DFT results

* orthorhombic lanthanum gallium oxide in No. 62, [100]–[010] shear strain: +1.2%: PBEsol static k value 27.1; vs experiment: LaGaO3 (Pnma): static permittivity 27 (by microwave measurement, on a polycrystal)
* Na2BaSrSb2 in P-4m2, on the lattice of Na2BaSrAs2: r2SCAN lowest optical-branch frequency at the BZ center (negative for an imaginary mode) 57.33 cm-1
* HfCu2 in P6/mmm, +0.75% biaxial strain in the (0001) plane: HSE06 density of states within about 0.2 eV of the Fermi energy 0.373 states/eV per atom, mean Fermi speed 5.606 10⁵ m/s, ⟨σ<sub>∥</sub>⟩ (tension positive) 2.141 GPa
* Na<sub>3</sub>AgAu<sub>2</sub>F<sub>6</sub> in No. 12: PET-MAD-S 1.6 (machine-learned potential) E<sub>form</sub> -1.98 eV atom⁻¹
* CsAuCuTe<sub>2</sub> in No. 67: PBEsol calculated band gap 0.00 eV
* In<sub>3</sub>Al<sub>3</sub>NP<sub>5</sub> in No. 156, uniaxially strained by +1% along [1-100]: r2SCANh (remark: doubtful) calculated band gap 0.27 eV
* Sr4Zn2SbAsBi2 in Cm: r2SCAN volumetric mass density 5.602 g cm⁻³, ⟨d<sub>NN</sub>⟩ 2.855 Å, lattice parameter along the a axis 18.93 Å, length of lattice vector b 4.557 Å, length of lattice vector c 7.531 Å, β (conventional cell) 90.14 deg
* ordered Ba<sub>2.5</sub>Ca<sub>0.5</sub>GaO in No. 139: PBEsol mean atomic volume 29.0 A^3/atom